Calculations on stannite Cu2ZnGeTe4 with DFT-HSE06 yield a calculated direct gap E_g^dir of 0.52 eV and a bandgap calculated with spin–orbit coupling (SOC) of 0.17 eV.

Calculations on MgScAlO4 (P2/m) with DFT-HSE06 yield a calculated direct gap E_g^dir of 5.94 eV, a ρ of 3.55 g/cm³ and an energy relative to the most stable decomposition products of 35 meV/atom.

Calculations on eulytite (bismuth orthosilicate) with DFT-HSE06 yield a calculated direct gap E_g^dir of 5.46 eV, a bandgap calculated with spin–orbit coupling (SOC) of 4.82 eV, a ρ of 6.65 g/cm³ and an energy relative to the most stable decomposition products of -32 meV/atom. As measured, it has an optical gap of 4.35 eV (single crystal, transmission cut-off wavelength) and a density of 6.6 g/cm³ (eulytite).

Calculations on Bi2Mg4O9 (P3c1) with DFT-HSE06 yield a calculated direct gap E_g^dir of 2.46 eV, a bandgap calculated with spin–orbit coupling (SOC) of 2.47 eV, a ρ of 6.37 g/cm³ and an energy relative to the most stable decomposition products of 36 meV/atom.

Calculations on Ga2SnTe (I-42d) with DFT-HSE06 yield a calculated direct gap E_g^dir of 0.68 eV and a bandgap calculated with spin–orbit coupling (SOC) of 0.49 eV.

Calculations on Cd2ZnTe2Se (Cmc2_1) with DFT-HSE06 yield a calculated direct gap E_g^dir of 1.75 eV.

With HSE06+D3, we obtain for ordered Hg0.5Cd0.5Te0.5Se0.5 (R3m) a calculated direct gap E_g^dir of 0.48 eV, a bandgap calculated with spin–orbit coupling (SOC) of 0.18 eV, a ρ of 7.05 g/cm³ and an energy relative to the most stable decomposition products of 39 meV/atom.

With DFT-r2SCAN, we obtain for strontium pyroborate (P2_1/c) a calculated direct gap E_g^dir of 4.95 eV.